{"compound": "yttrium hexaboride", "space_group": "Pm-3m", "system": "(111)-oriented surface, 4.7 Å film", "method": "DFT (LDA)", "surface energy γ [J/m2]": 1.87}
{"compound": "CuPt-ordered In2PAs", "system": "(11-20)-oriented surface, 4.2 Å film", "method": "HSE06@PBE", "VBM depth below vacuum [eV]": 5.58}
{"compound": "Si2 Sn1", "space_group": "Imm2", "system": "(010)-oriented surface, 18.6 Å film, hydrogen-capped", "method": "DFT-PBE", "calculated smallest valence-to-conduction band gap at the same k-point [eV]": 0.528}
{"compound": "scheelite-type zirconium orthogermanate", "method": "DFT-PBEsol", "ΔEf [eV atom⁻¹]": -2.69}
{"compound": "Al9 Nb1 Ta2", "space_group": "C2/m", "system": "(100)-oriented surface, 20.4 Å film", "method": "DFT-PBE", "electron work function [eV]": 4.10}
{"compound": "B2 N1 P1", "space_group": "Cm", "method": "MACE-MPA-0 (machine-learned potential)", "polycrystalline P-wave velocity [km/s]": 9.871, "transverse wave speed cT in a polycrystalline solid [km/s]": 5.505, "θD from the mean sound velocity [K]": 878.5}
{"compound": "Ge2 Sn1 Te3", "space_group": "Cm", "system": "(010)-oriented surface, 8.5 Å film", "method": "DFT-PBEsol", "VBM depth below vacuum [eV]": 4.54}
{"compound": "corundum-type In2O3", "space_group": "R-3c", "system": "(0001) surface, 7.3 Å film", "expt.": "bulk In2O3 (corundum (α), R-3c): optical gap 3.7 eV", "method": "WC", "calculated energy band gap [eV]": 1.64}
{"compound": "hcp iridium", "space_group": "P63/mmc", "system": "point defect Mn_Ir, 4.17% Mn", "method": "DFT-PBE", "electronic DOS in a window of about ±0.4 eV centered on the Fermi energy [states/eV per atom]": 1.216, "spin polarization near EF [%]": 5.07, "total magnetization of the cell [Bohr magnetons]": 2.383, "largest on-site spin moment [Bohr magnetons]": 2.907}
{"compound": "Ga1 In2 Sb3", "space_group": "P3m1", "system": "neutral point defect V_In (site 1 of 2), 24-atom cell, from the pure elements", "method": "DFT-PBEsol", "formation enthalpy [eV]": 2.11}
{"compound": "magnesium indium selenide", "space_group": "R-3m", "system": "nanosheet, 2 layers", "method": "vdW-DF-cx", "electron affinity χ [eV]": 4.78}
{"compound": "Mg1 O2 Zn1", "space_group": "P4/mmm", "system": "(110)-oriented surface, 8.5 Å film", "method": "DFT-PBEsol", "surface energy γ [J/m2]": 0.86}
{"compound": "β-cristobalite silicon(IV) oxide", "space_group": "I-42d", "system": "(110)-oriented surface, 10.6 Å film", "expt.": "SiO2 (amorphous): ionisation energy 9.4 eV", "method": "PBE0@PBE", "VBM depth below vacuum [eV]": 9.90}
{"compound": "N5 Sc3 Y2", "space_group": "C2/m", "system": "point defect O_N (next to 3 Sc and 3 Y), 1 in 15", "method": "SCAN", "calculated width of the largest electronic gap close to EF [eV]": 0.545, "calculated energy gap between occupied and unoccupied states [eV]": 0.000}
{"compound": "cubic cadmium monosulfide", "space_group": "F-43m", "system": "neutral point defect S_Cd, 32-atom cell", "expt.": "undoped CdS (F-43m): band gap 2.5 eV", "method": "DFT-PBEsol", "calculated width of the largest electronic gap close to EF [eV]": 0.934, "calculated energy gap between occupied and unoccupied states [eV]": 0.934}
{"compound": "HfTiSe4", "space_group": "C2/m", "system": "sheet, 2 layers", "method": "rVV10", "electron work function [eV]": 5.46}
{"compound": "Al1 As5 Ga7 Sb3", "space_group": "Pm", "method": "DFT-PBEsol", "mean interatomic distance between antimony and its 4 nearest neighbouring atoms [Å]": 2.611}
{"compound": "HfZr", "space_group": "P-6m2", "method": "revPBE", "electronic DOS in a window of about ±0.4 eV centered on the Fermi energy [states/eV per atom]": 1.000}
{"compound": "Hf3As2S3", "space_group": "P-62m", "method": "MACE-MPA-0 (machine-learned potential)", "remark": "without LO-TO splitting", "top zone-centre optical mode [1/cm]": 335}
{"compound": "Al1 Pt1", "space_group": "P4/mmm", "system": "(110)-oriented surface, 9.1 Å film", "method": "DFT-PBE", "electronic DOS in a window of about ±0.2 eV centered on the Fermi energy [states/eV per atom]": 0.323}
{"compound": "Hf4 Ir1 Si8 Ti2 Zr1", "space_group": "Pm", "method": "DFT-r2SCAN", "calculated energy band gap [eV]": 0.00}
{"compound": "theta-Al2O3", "space_group": "C2/m", "system": "(110) surface, 8.6 Å film", "method": "DFT-r2SCAN", "VBM depth below vacuum [eV]": 6.75}
{"compound": "Al5 Ni1", "space_group": "C2/m", "system": "(100)-oriented surface, 6.7 Å film", "method": "PET-OMat-S (machine-learned potential)", "surface energy γ [J/m2]": 0.78}
{"compound": "Br3 Cs1 V1", "space_group": "P63/mmc", "system": "neutral point defect Vac_Cs, 30-atom cell, from the pure elements", "method": "r2SCAN+D3(BJ)", "remark": "not the ground state; doubtful: it includes the strain energy of another functional's geometry", "formation enthalpy [eV]": 3.29}